First-principles data

[rVV10] SnCu₂Cl₆ [R3, rhombohedral], +3% (0001) biaxial strain: atomic volume = 25 A^3/atom
[RPA@r2SCAN] FeB2 [R-3m]: formation energy = 0.0 eV per atom
[LDA] Ag2CdGeSe3Te [Cm], -0.8% biaxial strain in the (010) plane: elastic strain energy = 0.859 meV/atom, average of the two in-plane principal stresses (tension taken as positive) = -0.631 GPa
[PBEsol] Zn₆S₂Te₃Se [P1, triclinic]: atomic volume = 24 A^3/atom
[PBEsol] TiZrSe₄ [P1̄, triclinic]: atomic volume = 21 A^3/atom; vs experimental value: TiZrSe4 (P2/m): volume 23.13 Å³/atom (diffraction)
[WC] Ti₂ZrHfN₄ [Cmmm, orthorhombic]: near-Fermi-level density of states (DOS, window half-width ≈ 0.2 eV) = 0.427 states/eV per atom
[HSEsol] Au₅V [P2/m, monoclinic], +0.75% (001) biaxial strain: atomic volume = 17 A^3/atom
[SevenNet-0 (machine-learned potential)] CuAgAsO₄ [I4̄, tetragonal], applied [100]–[001] shear of +4.5% (remark: without LO-TO splitting): highest optical phonon frequency at Γ = 694 1/cm
[rev-vdW-DF2] Ga₂In₂AsSb₃ [Pmm2, orthorhombic] (remark: without LO-TO splitting): highest optical phonon frequency at Γ = 250 1/cm
[r2SCAN] TiPtGe [P63/mmc]: density ρ = 11.37 g/cm^3, avg. NN distance r_NN = 2.613 angstrom, a = 4.332 angstrom, lattice constant c = 5.673 angstrom, Pt-site bond length averaged over the 11 nearest neighbours = 2.766 angstrom
[HSE06] diyttrium triselenide [R3̄c, rhombohedral]: calculated min. direct gap = 3.127 eV, directionally averaged hole effective mass (harmonic mean) = 0.454 m0, Voigt–Reuss–Hill shear modulus = 23.37 GPa, Young's modulus (Voigt–Reuss–Hill average) = 62.43 GPa, elastic constant C11 = 93.50 GPa, elastic constant C12 = 53.24 GPa
[HSE06] LuCaNaH₆ [P6̄, hexagonal], -1% (0001) biaxial strain: calculated electronic band gap = 4.2 eV
[r2SCAN] Zn₂PbCs₂S₄ [C2/m, monoclinic]: average bond length from Cs to its 14 closest atoms = 3.831 angstrom
[HSE06] W₂SrO₆ [C2/m, monoclinic]: formation energy = -2.4 eV per atom
[PBEsol] loellingite iron diarsenide (remark: without LO-TO splitting): highest optical phonon frequency at Γ = 342 1/cm
[PET-OMat-S (machine-learned potential)] ZnIn₂Zr [I4/mmm, tetragonal]: elastic constant C44 = 42.30 GPa, Poisson's ratio (Hill) = 0.302, longitudinal wave velocity of the polycrystalline aggregate = 3.887 km/s, transverse sound velocity v_t of the polycrystalline aggregate = 2.070 km/s, Θ_D (elastic) = 249.0 K
[r2SCAN] TiHf₂Ba₃P₆ [C2/m, monoclinic]: formation energy = -1.2 eV per atom
[r2SCAN+rVV10] SnSTe [C2/m, monoclinic]: a = 13.34 angstrom, cell length b = 3.868 angstrom, lattice constant c = 6.717 angstrom, density ρ = 5.360 g/cm^3, avg. NN distance r_NN = 2.710 angstrom, conventional unit cell angle β = 95.39 °
[HSEsol] Rh₂Zn [Fd3̄m, cubic]: atomic volume = 15 A^3/atom
[r2SCAN+SOC] SrCaPt2Ga [Imm2], -1.5% biaxial strain in the (010) plane: near-Fermi-level density of states (DOS, window half-width ≈ 0.2 eV) = 0.348 states/eV per atom
[PBEsol] Sn₄AuNi [P4/mmm, tetragonal]: near-Fermi-level density of states (DOS, window half-width ≈ 0.4 eV) = 0.456 states/eV per atom, highest zone-center phonon frequency of the computed cell = 164.3 1/cm
[SevenNet-0 (machine-learned potential)] PtMoZrHf [P4mm, tetragonal]: bulk modulus K = 176 GPa
[r2SCAN+D3(BJ)] CaMgAsCl [R-3m] (remark: without LO-TO splitting): highest optical phonon frequency at Γ = 302 1/cm
[HSE06] Pb3SnS4 [P4/mmm] (remark: without LO-TO splitting): highest optical phonon frequency at Γ = 227 1/cm
[PBEsol] Ni₄AuPdRh₂Ge₄ [I4mm, tetragonal]: longitudinal wave velocity of the polycrystalline aggregate = 4.996 km/s, transverse sound velocity v_t of the polycrystalline aggregate = 2.239 km/s, Θ_D (elastic) = 317.8 K
[PET-MAD-S 1.6 (machine-learned potential)] La2AlGa [C2]: atomic volume = 28 A^3/atom
[PBEsol+DMFT] inverse Heusler CoTi₂Si, keeping the Ti₂CoGa lattice: maximum long-time d-shell magnetic moment in the paramagnetic phase = 1.287 μB, maximum equal-time d-shell moment = 1.986 μB
[LDA] Cd₃GeI₈ [R3̄m, rhombohedral]: directionally averaged hole effective mass (harmonic mean) = 1.042 m0, Voigt–Reuss–Hill shear modulus = 9.54 GPa, Young's modulus (Voigt–Reuss–Hill average) = 24.53 GPa, elastic constant C11 = 45.14 GPa, elastic constant C12 = 16.32 GPa, elastic constant C13 = 9.45 GPa
[r2SCAN] RbCuCl2 [P4/nmm]: lowest zone-center optical phonon frequency (negative if imaginary) = 23.59 1/cm
[PBEsol] ZnPt₄La [Cmmm, orthorhombic]: lowest zone-center optical phonon frequency (negative if imaginary) = 61.32 1/cm
[BEEF-vdW] ReWS₃Te [P3m1, trigonal]: atomic volume = 21 A^3/atom
[r2SCAN] chalcopyrite CdSnAs2 [I-42d] (remark: without LO-TO splitting): highest optical phonon frequency at Γ = 226 1/cm